DFT results

At the DFT-PBEsol level, TiW2NbC4 (#25) shows a V/N of 11 Å3/atom.
According to MACE-MPA-0 (machine-learned potential), In3Na5O4 (#65) has a V/N of 17 Å3/atom.
According to PBE+D3(BJ), Li2AgHF2 (#164) has a V/N of 10 Å3/atom.
At the PET-OMat-S (machine-learned potential) level, AlInO3 (#161) shows a V/N of 11 Å3/atom.
According to PET-OMat-S (machine-learned potential), Ti2Si3C5 (#156) (uniaxial [0001] strain of +0.5%) has a V/N of 12 Å3/atom.
According to BLYP, Sr2TiNbO6 (#87) has a V/N of 13 Å3/atom.
According to DFT-PBEsol, Fe2Pt3Ni3 (P4mm) (-1% biaxial strain in the (001) plane) has a V/N of 12 Å3/atom.
According to r2SCAN+rVV10, L12 MnPd3 has a V/N of 15 Å3/atom. In experiments on MnPd3 (I4/mmm), the volume is 14.83 Å³/atom (diffraction).
According to GFN1-xTB (tight binding), germanium-III has a V/N of 22 Å3/atom. In the lab, it shows a volume of 20.45 Å³/atom (diffraction).
At the DFT-PBE level, GeSiO4 (F-43m) shows a V/N of 20 Å3/atom.
According to DFT-PBEsol, TaVO5 (#107) has a V/N of 17 Å3/atom. Experiment gives TaVO5 (Pnma) a volume of 16.19 Å³/atom (diffraction).
At the DFT-PBEsol level, Ti2GaAl (#47) shows a V/N of 15 Å3/atom.
At the DFT-PBEsol level, L10-ordered MnGa (antiferromagnetic order between adjacent (100) planes) shows a V/N of 13 Å3/atom.
At the DFT-r2SCAN level, TiIr2NbO8 (#65) shows a V/N of 11 Å3/atom.
At the SevenNet-l3i5 (machine-learned potential) level, NbSe2F (#38) shows a V/N of 28 Å3/atom.
At the DFT-PBE level, cubic BaTiO3 (Pm-3m) (+1.2% biaxial strain in the (001) plane) shows a V/N of 13 Å3/atom. When unstrained BaTiO3 (Pm-3m) is measured, the volume is 12.86 Å³/atom (diffraction).
According to DFT-r2SCAN, Ba4SbNbS8 (#12) (uniaxial [010] strain of +2.4%) has a V/N of 28 Å3/atom.
At the DFT-PBEsol level, NiAuAg6In4 (#8) ((010) biaxial strain, ε = -2%) shows a V/N of 17 Å3/atom.
At the SevenNet-l3i5+D3(BJ) (machine-learned potential) level, Mg3H4O5 (#164) (uniaxial [1-100] strain of +2%) shows a V/N of 8 Å3/atom.
According to DFT-PBEsol, SnGe (#51) (uniaxial [100] strain of -1.6%) has a V/N of 28 Å3/atom.
According to SevenNet-l3i5+D3(BJ) (machine-learned potential), LaScAl2O6 (#155) has a V/N of 10 Å3/atom.
At the DFT-PBE level, Pb2HfTiO6 (#87) (uniaxial [100] strain of -3%) shows a V/N of 13 Å3/atom.
At the DFT-PBE level, Li2TaNbO6 (P4/m) shows a V/N of 12 Å3/atom.
At the PET-MAD-S 1.6 (machine-learned potential) level, BaAlSiH (#156) ((0001) biaxial strain, ε = -2.4%) shows a V/N of 21 Å3/atom.
According to DFT-PBEsol, GaAlAsP (#25) (at 3 GPa) has a V/N of 21 Å3/atom.
According to PET-MAD-S 1.6 (machine-learned potential), SnPbSeTe (#6) has a V/N of 32 Å3/atom.
At the Stillinger-Weber (force field) level, hexagonal cadmium(II) telluride shows a V/N of 34 Å3/atom. As measured, CdTe (F-43m) has a volume of 34.01 Å³/atom (diffraction).
At the DFT (LDA) level, CSi5 (#156) shows a V/N of 16 Å3/atom.
At the PET-OMat-S (machine-learned potential) level, Pt6GeSi2 (P-62m) (-1% biaxial strain in the (0001) plane) shows a V/N of 15 Å3/atom.
At the PET-OMat-S+D3(BJ) (machine-learned potential) level, ScInN2 (#166) shows a V/N of 12 Å3/atom.
At the SevenNet-0 (machine-learned potential) level, cubic PbZrO3 (Pm-3m) shows a V/N of 15 Å3/atom. Experimentally, PbZrO3 (Pbam) has a volume of 14.25 Å³/atom (300 K, diffraction).
According to DFT (LDA), zirconium orthogermanate (#59) has a V/N of 10 Å3/atom. When ZrGeO4 (I41/a) is measured, the volume is 10.41 Å³/atom (diffraction).